DFT results

MoWSe4 (P-6m2), (0001) in-plane biaxial strain of -1%
functional: rev-vdW-DF2
lattice parameter along the a axis: 3.269 Å
length of lattice vector c: 13.12 Å
theoretical density: 8.145 g/cm³
mean nearest-neighbour distance: 2.537 Å
shortest Mo nearest-neighbour distance: 2.533 Å
distance from Mo to its farthest first-shell neighbor: 2.533 Å

TaFeCaPbO6 (F-43m)
functional: PBE
remark: doubtful
lattice parameter along the a axis: 7.820 Å
mean nearest-neighbour distance: 2.096 Å
shortest O nearest-neighbour distance: 1.920 Å
distance from O to its farthest first-shell neighbor: 1.990 Å

Ga3InN4 (P-4m2), (001) in-plane biaxial strain of -1.2%
functional: PBEsol
lattice parameter along the a axis: 3.216 Å
length of lattice vector c: 9.415 Å
theoretical density: 6.479 g/cm³
mean nearest-neighbour distance: 1.972 Å
shortest N nearest-neighbour distance: 1.946 Å
distance from N to its farthest first-shell neighbor: 2.125 Å

Al2TaZr3C2 (P3m1)
functional: r²SCAN
lattice parameter along the a axis: 3.251 Å
length of lattice vector c: 14.41 Å
theoretical density: 6.707 g/cm³
mean nearest-neighbour distance: 2.433 Å
shortest C nearest-neighbour distance: 2.205 Å
distance from C to its farthest first-shell neighbor: 2.301 Å

Zr2N2O (I4/mmm), at 3 GPa
functional: PBEsol
lattice parameter along the a axis: 3.961 Å
length of lattice vector c: 10.99 Å
theoretical density: 4.364 g/cm³
mean nearest-neighbour distance: 2.023 Å
shortest N nearest-neighbour distance: 2.135 Å
distance from N to its farthest first-shell neighbor: 2.135 Å

rutile-type IrO2, (110) in-plane biaxial strain of +1.5%
functional: PBE
lattice parameter along the a axis: 4.546 Å
length of lattice vector c: 3.228 Å
theoretical density: 11.17 g/cm³
mean nearest-neighbour distance: 1.989 Å
shortest O nearest-neighbour distance: 1.968 Å
distance from O to its farthest first-shell neighbor: 2.036 Å
experiment: unstrained IrO2 (rutile, P42/mnm): a = 4.49, c = 3.14 Å; unstrained IrO2 (tetragonal, P42/mnm): density 11.7 g/cm³ (298 K)

Hf3GeO8 (P4/mmm)
functional: PBE
lattice parameter along the a axis: 3.570 Å
length of lattice vector c: 10.09 Å
theoretical density: 9.503 g/cm³
mean nearest-neighbour distance: 2.179 Å

wilkmanite (Ni3Se4) (C2/m)
functional: PBEsol
lattice parameter along the a axis: 11.69 Å
b lattice parameter: 3.634 Å
length of lattice vector c: 6.122 Å
theoretical density: 7.304 g/cm³
mean nearest-neighbour distance: 2.390 Å
β (conventional cell): 120.7 deg
experiment: a = 12.15 Å (powder, diffraction, on the paper's own axes), density 6.96 g/cm³ (wilkmanite, X-ray density)

InScLa2O6 (P21/c)
functional: PBE
lattice parameter along the a axis: 8.270 Å
b lattice parameter: 5.729 Å
length of lattice vector c: 5.921 Å
theoretical density: 6.316 g/cm³
mean nearest-neighbour distance: 2.192 Å
β (conventional cell): 90.07 deg

PbLi2NAs (P4/mmm), (001) in-plane biaxial strain of -1%
functional: PBE
lattice parameter along the a axis: 4.124 Å
length of lattice vector c: 4.756 Å
theoretical density: 6.363 g/cm³
mean nearest-neighbour distance: 2.296 Å
shortest Pb nearest-neighbour distance: 2.378 Å
distance from Pb to its farthest first-shell neighbor: 2.378 Å

W3S5Se, nanosheet, uniaxial ε = +1.5% along the shortest lattice translation
functional: r²SCAN
lattice parameter along the a axis: 3.253 Å
b lattice parameter: 16.58 Å
mean nearest-neighbour distance: 2.418 Å
thickness between the outermost atoms: 3.284 Å
shortest S nearest-neighbour distance: 2.399 Å
distance from S to its farthest first-shell neighbor: 2.424 Å

VTaCSi (R3m), at p = 15 GPa
functional: PBE
lattice parameter along the a axis: 2.961 Å
length of lattice vector c: 19.14 Å
theoretical density: 9.322 g/cm³
mean nearest-neighbour distance: 2.180 Å
shortest Si nearest-neighbour distance: 2.590 Å
distance from Si to its farthest first-shell neighbor: 2.961 Å